## CrIr$_3$ (Pm$\bar{3}$m), under uniaxial strain of +0.75% in the [111] direction
PET-OMat-S (machine-learned potential) results
cell volume per atom: 14 Å^3/atom

## CuPd$_5$ (P4/mmm)
DFT-r2SCAN results
DOS within ~0.2 eV of E$_F$: 1.704 states/eV per atom
VRH shear modulus G: 45.54 GPa
isotropic Young's modulus in the Voigt–Reuss–Hill (VRH) scheme: 126.2 GPa
elastic modulus C$_{11}$: 263.3 GPa
elastic modulus C$_{12}$: 121.0 GPa
elastic modulus C$_{13}$: 169.2 GPa

## AgAl$_8$Gd$_2$Ge$_4$Pt (C2/m)
DFT-HSE06 results
formation energy from the elements: -0.5 eV per atom

## AlBa$_2$Pd$_2$ (Fdd2)
DFT-PBEsol results
cell volume per atom: 26 Å^3/atom

## N$_2$PbTi$_4$Zn (P$\bar{6}$m2), +1.6% (0001) biaxial strain
DFT-r2SCAN results
lattice parameter along the a axis: 3.148 Å
lattice parameter c: 13.35 Å
ρ: 7.129 g/cc
average nearest-neighbor distance: 2.306 Å
shortest Ti nearest-neighbour distance: 2.101 Å
distance from Ti to its farthest first-shell neighbor: 2.106 Å

## CoNiPd$_4$Sn$_2$ (Pmmm)
DFT (LDA) results
theoretical band gap: 0.0 eV

## LiPt$_3$Sb$_4$Sr$_2$ (P$\bar{4}$m2)
DFT (LDA) results
DOS within ~0.2 eV of E$_F$: 0.361 states/eV per atom

## alpha-SeSn (Pnma)
rev-vdW-DF2 results
conduction-band effective mass: 0.16 m_e

## Cd$_2$Mg$_5$S$_7$ (R3m)
DFT-r2SCAN results
cell volume per atom: 23 Å^3/atom

## Co$_2$Ge$_2$PdPt (Amm2), pressure: 3 GPa
DFT-HSE06 results
theoretical band gap: 0.0 eV

## Ti3MoRu3Co (P4mm), +1% biaxial strain in the (100) plane
HSEsol results
DOS within ~0.2 eV of E$_F$: 0.284 states/eV per atom
degree of spin polarisation around E$_F$: 11.08 %
largest local magnetic moment (spin contribution): 1.965 μ_B

## WSn2S3Te2Se (Cm)
DFT-HSE06 results
remark: doubtful: it includes the strain energy of another functional's geometry
formation energy from the elements: -0.2 eV per atom

## Fe$_3$Ir$_8$ (C2/m)
DFT-HSE06 results
DOS within ~0.4 eV of E$_F$: 0.482 states/eV per atom
degree of spin polarisation around E$_F$: 5.19 %
largest local magnetic moment (spin contribution): 3.513 μ_B

## BaBi$_4$CaIn$_2$ (Imma)
vdW-DF2 results
theoretical band gap: 0.0 eV

## Zn2CrS4 (Ama2)
BEEF-vdW results
DOS within ~0.4 eV of E$_F$: 0.359 states/eV per atom
degree of spin polarisation around E$_F$: 89.26 %
largest local magnetic moment (spin contribution): 2.131 μ_B

## Fe$_3$IrN (Pm$\bar{3}$m)
DFT-HSE06 results
DOS within ~0.2 eV of E$_F$: 0.374 states/eV per atom
degree of spin polarisation around E$_F$: -80.96 %
largest local magnetic moment (spin contribution): 3.014 μ_B

## C$_{14}$H$_{12}$CoN$_2$O$_{10}$ (P$\bar{1}$), pressure: 2 GPa
rVV10 results
magnetization M: 0.1 μB/atom

## Bi$_2$O$_4$Sr (C2/m), -3% (100) biaxial strain
HSE06+D3 results
lattice parameter along the a axis: 19.86 Å
b: 4.183 Å
lattice parameter c: 6.076 Å
ρ: 7.520 g/cc
average nearest-neighbor distance: 2.123 Å
shortest Bi nearest-neighbour distance: 2.005 Å
experimental value: Bi2O4Sr (C2/m): a = 19.301, b = 4.356, c = 6.105 Å (X-ray powder diffraction, on the paper's own axes); unstrained Bi2O4Sr (C2/m): density = 7.392 g/cm³ (from XRD lattice parameters)

## SSn (P2$_1$/m), -1.5% (010) biaxial strain
DFT-r2SCAN results
cell volume per atom: 25 Å^3/atom
experimental value: unstrained SSn (Pnma): volume = 24.19 Å³/atom (diffraction)

## B$_2$CoTi (P2$_1$/c)
OFR2 results
remark: doubtful: it includes the strain energy of another functional's geometry
formation energy from the elements: -0.6 eV per atom

## CuFPbSe (P4/nmm)
GW (G₀W₀@HSE06) results
theoretical min. direct gap: 1.712 eV

## orthorhombic BaS$_3$V
DFT-PBEsol results
lattice parameter along the a axis: 6.642 Å
b: 11.40 Å
lattice parameter c: 5.502 Å
ρ: 4.537 g/cc
average nearest-neighbor distance: 2.453 Å
experimental value: a = 6.757, b = 11.487, c = 5.599 Å (diffraction, on the paper's own axes); BaS3V (hexagonal, P63/mmc): density = 4.28 g/cm³ (X-ray diffraction)

## CeIr3 (R-3m), -0.8% uniaxial strain along [11-20]
DFT-PBEsol results
remark: doubtful: the cells may differ in a second way, such as a distortion that only some of them made, so their differences needn't come from the stated change
DOS within ~0.4 eV of E$_F$: 1.526 states/eV per atom
strain energy: -0.029 meV/atom
uniaxial tensile stress (negative in compression): -0.778 GPa

## Bi2FeScO6 (P4/mmm)
MACE-MPA-0 (machine-learned potential) results
elastic modulus C$_{44}$: 70.65 GPa
Poisson's ratio (Voigt–Reuss–Hill average): 0.280
speed of sound (longitudinal, polycrystalline): 5.593 km s⁻¹
S-wave velocity of the polycrystalline material: 3.092 km s⁻¹
elastic Debye temperature θ$_D$: 438.5 K